{"compound": "SrPbHgO2Cl2", "space_group": "Cm", "method": "rSCAN", "theoretical E_g [eV]": 3.19}
{"compound": "GdNbO4", "space_group": "I41/a", "system": "-1.2% biaxial strain in the (001) plane", "method": "r²SCAN", "net magnetic moment μ [μB/atom]": 1.17}
{"compound": "In2Ga2P3As", "space_group": "Pm", "method": "PBEsol", "enthalpy of formation [eV/atom]": -0.24}
{"compound": "S3Se3Sn2Zr", "space_group": "#146", "method": "r²SCAN+D3(BJ)", "theoretical direct gap E_g,dir [eV]": 1.091}
{"compound": "MoSi2", "space_group": "#63", "method": "PET-OMat-S (machine-learned potential)", "mean atomic volume [Å³ per atom]": 13.8, "experiment": "MoSi2 (I4/mmm): volume = 13.42 Å³/atom (diffraction)"}
{"compound": "BN3Sr2Zn", "space_group": "#123", "method": "PBEsol", "theoretical E_g [eV]": 0.00}
{"compound": "Cd3S2Te", "space_group": "#8", "system": "+1.5% biaxial strain in the (001) plane", "method": "HSE06", "mean atomic volume [Å³ per atom]": 29.1}
{"compound": "CaSScSe", "space_group": "#160", "system": "on the lattice of CaYSeS", "method": "MS2", "theoretical E_g [eV]": 0.00}
{"compound": "Ni2CuSb", "space_group": "P4/mmm", "method": "r²SCAN", "enthalpy of formation [eV/atom]": -0.03}
{"compound": "CoCu3Ir4Sr8", "space_group": "#160", "method": "LDA", "remark": "doubtful: it includes the strain energy of another functional's geometry", "enthalpy of formation [eV/atom]": -0.06}
{"compound": "Ca2NSbZn", "space_group": "#11", "system": "+0.5% biaxial strain in the (100) plane", "method": "SCAN0", "theoretical direct gap E_g,dir [eV]": 2.261}
{"compound": "V3PO7", "space_group": "R3m", "system": "spins parallel", "method": "mTASK", "largest single-site spin moment (m_max) [Bohr magnetons]": 2.064}
{"compound": "I2OS", "space_group": "#14", "system": "at 1 GPa", "method": "MACE-MPA-0+D3(BJ) (machine-learned potential)", "mean atomic volume [Å³ per atom]": 29.0}
{"compound": "Al2NaO6Ta", "space_group": "#148", "method": "HSE06", "remark": "doubtful", "electron effective mass [m0]": 1.79}
{"compound": "BiPd2", "space_group": "#36", "method": "PBEsol", "bulk modulus B_0 [GPa]": 127}
{"compound": "C23H6F10O2S2", "space_group": "#2", "system": "at 2 GPa", "method": "r²SCAN+D3(BJ)", "electron effective mass [m0]": 5.25}
{"compound": "Al4AsBN4", "space_group": "#160", "method": "vdW-DF3-opt2", "D(E) averaged from about 0.2 eV below to about 0.2 eV above E_F [states/eV per atom]": 0.106}
{"compound": "Cu6PtTl", "space_group": "#187", "method": "WC", "remark": "doubtful", "D(E) averaged from about 0.2 eV below to about 0.2 eV above E_F [states/eV per atom]": 0.317}
{"compound": "IrO3Ru", "space_group": "#221", "method": "r²SCAN", "remark": "doubtful: two programs disagree under PBEsol", "spectral reflectance at 589 nm [%]": 34.67, "refractive index at 589 nm": 1.961, "k at 589 nm": 1.800}
{"compound": "AsCdGdO", "space_group": "#129", "method": "PBEsol", "enthalpy of formation [eV/atom]": -1.77}
{"compound": "U2Hf", "space_group": "P6/mmm", "method": "r²SCAN", "mean atomic volume [Å³ per atom]": 20.3}
{"compound": "Ge2Ni2Yb", "space_group": "#139", "system": "+1.5% uniaxial strain along [001]", "method": "r²SCAN", "mean lateral strain ε_lat [%]": -0.496}
{"compound": "Y6ScInN8", "space_group": "P2/m", "system": "-0.5% biaxial strain in the (100) plane", "method": "r²SCAN", "cell length a [Å]": 5.945, "b [Å]": 3.399, "cell parameter along the c axis [Å]": 11.18, "D_calc [g/cc]": 6.005, "average distance from each atom to its closest neighbor [Å]": 2.384, "min. Sc–1NN distance [Å]": 2.323}
{"compound": "Al3CoNi3Pt", "space_group": "#99", "method": "MS-PBEl", "D(E) averaged from about 0.2 eV below to about 0.2 eV above E_F [states/eV per atom]": 0.581}